Calculated properties

γ-GaSe in R3m, -1.2% biaxial strain in the (0001) plane
functional: PET-OMAD-S+D3(BJ) (machine-learned potential)
lowest Γ-point phonon frequency excluding acoustic modes (imaginary reported as negative): 49.09 cm^-1

chromium molybdenum nitride CrMoN$_{2}$ in No. 164
functional: MACE-MPA-0 (machine-learned potential)
elastic constant C$_{44}$: 196.8 GPa
ν (Hill average): 0.298
longitudinal wave velocity of the polycrystalline aggregate: 9.189 km/s
v$_{t}$ (polycrystal): 4.927 km/s
Debye temperature derived from elastic moduli: 780.0 K

ordered GaSe$_{0.5}$S$_{0.5}$ in No. 186, uniaxial strain ∥ [1-100]: +2%
functional: PBE+D3(BJ)
conduction-band effective mass: 0.15 mₑ

ordered Mg$_{0.5}$Zn$_{0.5}$O in No. 156
functional: DFT (PBEsol)
volume per atom: 11.8 Å^3/atom

YAl$_{4}$BN$_{6}$ in No. 156
functional: HSE06@PBE
calculated min. direct gap: 3.673 eV

HfNBr, sheet
functional: DFT-LDA
electron affinity: 4.26 eV

titanium niobium aluminum carbide TiNbAlC in No. 187, uniaxial strain ∥ [0001]: +3%
functional: PET-MAD-S 1.6 (machine-learned potential)
remark: without LO-TO splitting
maximum zone-center phonon frequency (no LO-TO splitting): 652 cm^-1

Fe3Si in Fm-3m
functional: DFT (PBE)
net magnetic moment μ: 1.28 Bohr magnetons per atom
experimental value: net moment = 1.2 μB/atom (roughly)